According to r2SCAN+D4, In2Al4P3Bi3 in P3m1 (remark: doubtful: it includes the strain energy of another functional's geometry) has an E_form of -0.18 eV atom⁻¹.
At the PBEsol level, TiCo2 in Cmmm shows an E_form of -0.35 eV atom⁻¹.
At the HSE06 level, PbMg2S3 in P3m1 shows an E_form of -1.10 eV atom⁻¹.
According to r2SCAN, LiCa2AgP2 in P-6m2 has an E_form of -1.00 eV atom⁻¹.
According to r2SCAN+rVV10, Mg3Hg3Se4Te2 in P3m1 (remark: doubtful: it includes the strain energy of another functional's geometry) has an E_form of -0.72 eV atom⁻¹.
According to r2SCAN, Hf5Au3 in P4/mmm has an E_form of -0.44 eV atom⁻¹.
At the r2SCAN+D3(BJ) level, ordered SbGaSe1.5Te1.5 in P2/m shows an E_form of -0.23 eV atom⁻¹.
According to MACE-MPA-0 (machine-learned potential), Co2NiCu4 in P1 has an E_form of 0.11 eV atom⁻¹.
At the PBEsol level, MnCr3Co in I4mm shows an E_form of 0.10 eV atom⁻¹.
At the r2SCAN+rVV10 level, Sc2CF2 in P-3m1 shows an E_form of -2.76 eV atom⁻¹.
According to r2SCAN, CoPd3Ge2Si2 in P4mm (remark: doubtful: it includes the strain energy of another functional's geometry) has an E_form of -0.31 eV atom⁻¹.
According to r2SCAN, Co5Ni3Cu2 in Amm2 (remark: doubtful: it includes the strain energy of another functional's geometry) has an E_form of 0.07 eV atom⁻¹.
At the r2SCAN+D3(BJ) level, CaYLi2Sn2 in P-3m1 shows an E_form of -0.73 eV atom⁻¹.
At the WC level, cadmium hafnate (CdHfO3) in I4/mcm (remark: doubtful: it includes the strain energy of another functional's geometry) shows an E_form of -2.55 eV atom⁻¹.
At the HSE06 level, PbHg2Te3 in P-3m1 (remark: doubtful: it includes the strain energy of another functional's geometry) shows an E_form of -0.19 eV atom⁻¹.
According to MS1, Zr2NbGe2 in P4/mbm (remark: doubtful: it includes the strain energy of another functional's geometry) has an E_form of -0.84 eV atom⁻¹.
At the HSE06 level, TlInP2S6 in P2_1 shows an E_form of -0.41 eV atom⁻¹.
At the rSCAN level, WPt4 in I4/m (remark: doubtful: it includes the strain energy of another functional's geometry) shows an E_form of -0.27 eV atom⁻¹.
At the PET-OMat-S (machine-learned potential) level, Ir2Co3 in I4/mmm shows an E_form of 0.06 eV atom⁻¹.
At the HSE06 level, GaB4N2P3 in R3m (remark: doubtful: it includes the strain energy of another functional's geometry) shows an E_form of -0.19 eV atom⁻¹.
According to PBEsol, Sc5RhAg4 in P4/mmm has an E_form of -0.43 eV atom⁻¹.
According to HSE06, GeTiO3 in Pm-3m has an E_form of -2.04 eV atom⁻¹.
At the r2SCAN+rVV10 level, potassium trifluoroargentate(II) (KAgF3) in Pm-3m (remark: doubtful: it includes the strain energy of another functional's geometry) shows an E_form of -2.09 eV atom⁻¹.
According to r2SCAN+D3(BJ)-ATM, HfZr3Si8 in P-1 (remark: doubtful: it includes the strain energy of another functional's geometry) has an E_form of -0.67 eV atom⁻¹.
At the r2SCAN level, Rh8AgAu in P2/m shows an E_form of 0.08 eV atom⁻¹.
At the optB88-vdW level, C22H25Br2NO2S2Ge in P-1 (remark: doubtful: it includes the strain energy of another functional's geometry) shows an E_form of -0.12 eV atom⁻¹.
Experiment gives CaMnO3 (Pnma) a formation enthalpy of -2.566 eV/atom (powder). At the optB88-vdW level, cubic perovskite calcium manganate (remark: not the ground state) shows an E_form of -2.56 eV atom⁻¹.
At the PET-OMat-S (machine-learned potential) level, Mn2Ag5Ga in P2/m shows an E_form of 0.12 eV atom⁻¹.
At the SevenNet-0 (machine-learned potential) level, Li3SbSSe3 in R3m shows an E_form of -0.74 eV atom⁻¹.
At the PET-OMat-S (machine-learned potential) level, ZrPd6Ga in Cmmm (Cmmm ordered phase) shows an E_form of -0.65 eV atom⁻¹.
At the MS2 level, Mn3Al3SiGe2 in Amm2 (remark: doubtful: it includes the strain energy of another functional's geometry) shows an E_form of -0.27 eV atom⁻¹.
According to r2SCAN-L, CrFeSe2F2 in Pm (remark: doubtful: it includes the strain energy of another functional's geometry) has an E_form of -1.24 eV atom⁻¹.